First-principles data

Cs2LiSbCl6 (#225) by r2SCAN+rVV10 → mean atomic volume 28 Å³ per atom
VPd4Al (P4/mmm) by r2SCAN → mean atomic volume 14 Å³ per atom
YTaIr (#74) by r2SCAN → mean atomic volume 20 Å³ per atom
La3Rh8Au (#166) by r2SCAN → mean atomic volume 18 Å³ per atom
Ag2CuAlO4 (P2/m) by r2SCAN+U → mean atomic volume 11 Å³ per atom
FrPrSe4 (#125) by r2SCAN+rVV10 → mean atomic volume 32 Å³ per atom
Pd3AuB (#221) by r2SCAN → mean atomic volume 14 Å³ per atom
SrMgIn2Ga (I-4m2) by r2SCAN → mean atomic volume 26 Å³ per atom
Y6SnSe3S2 (#12) by r2SCAN → mean atomic volume 24 Å³ per atom
MgPtIn (F-43m) by r2SCAN → mean atomic volume 21 Å³ per atom
La6As2P3Te (#12) by r2SCAN+rVV10 → mean atomic volume 29 Å³ per atom
V5W6Mo (Immm) by r2SCAN → mean atomic volume 15 Å³ per atom
NaCuZr2Se5 (#63) by r2SCAN → mean atomic volume 24 Å³ per atom
Zr6RuAs2 (#189) by r2SCAN → mean atomic volume 20 Å³ per atom
C13H10ClN3O3 (#2) by r2SCAN+rVV10 → mean atomic volume 10 Å³ per atom
LiAg2InCl6 (#146) by r2SCAN → mean atomic volume 23 Å³ per atom
Y2Co2Si (#15) by r2SCAN → mean atomic volume 18 Å³ per atom
FeGeF4 (#31) by r2SCAN+U → mean atomic volume 14 Å³ per atom
Sr4CaAg (P4/mmm) by r2SCAN → mean atomic volume 45 Å³ per atom
RbEuSiS4 (#19) by r2SCAN+rVV10 → mean atomic volume 26 Å³ per atom
beta-Zn2(SeO3)Cl2 by r2SCAN+rVV10 → mean atomic volume 18 Å³ per atom; vs observed: volume = 18.55 Å³/atom (123 K, diffraction)
CeVOSe2 (C2/m) by r2SCAN → mean atomic volume 19 Å³ per atom
MgIrIn4 (#51) by r2SCAN → mean atomic volume 22 Å³ per atom
Zr2NiSb2 (#194) by r2SCAN → mean atomic volume 21 Å³ per atom